Computed values

Crystal, Space group, System, Method, Remark, Result, measured
SnNb2O6, C2/c, +1.5% biaxial strain in the (001) plane, DFT (LDA), -, theoretical bandgap energy 1.79 eV, "unstrained SnNb2O6 (C2/c): optical gap 2.33 eV (roughly, with about 2.45 eV in most powders from a flux, at an unstated temperature, by diffuse reflectance)"
HfSe2, R-3m, -, DFT (LDA), -, incompressibility 38 GPa, -
ZrTiPd2Si2, R3m, -, SevenNet-0+D3(BJ) (machine-learned potential), -, VRH shear modulus G 8.27 GPa; aggregate Young's modulus Y (VRH) 24.37 GPa; stiffness matrix element C11 182.4 GPa; stiffness matrix element C12 142.7 GPa; stiffness matrix element C13 138.1 GPa; stiffness matrix element C33 173.2 GPa, -
SeTe5Ti3, P3m1, -, HSE06+D3(BJ), -, theoretical bandgap energy 0.00 eV, -
ordered In0.375Ga0.625P0.875Sb0.125, Pm, -, PET-OMat-S (machine-learned potential), -, incompressibility 60 GPa, -
Ir2NiW3, P4/mmm, -, DFT (r2SCAN), -, lattice parameter along the a axis 2.735 Å; length of lattice vector c 11.49 Å; calculated density 19.22 g/cm³; avg. NN distance r_NN 2.691 Å, -
CaCoH6Na, F-43m, -, optB88-vdW, -, volume per atom 9.2 Å³ per atom, -
PdSn4, Ccce, uniaxial [100] strain of +3%, DFT (r2SCAN), doubtful, energy relative to the unstrained structure 5.417 meV per atom, -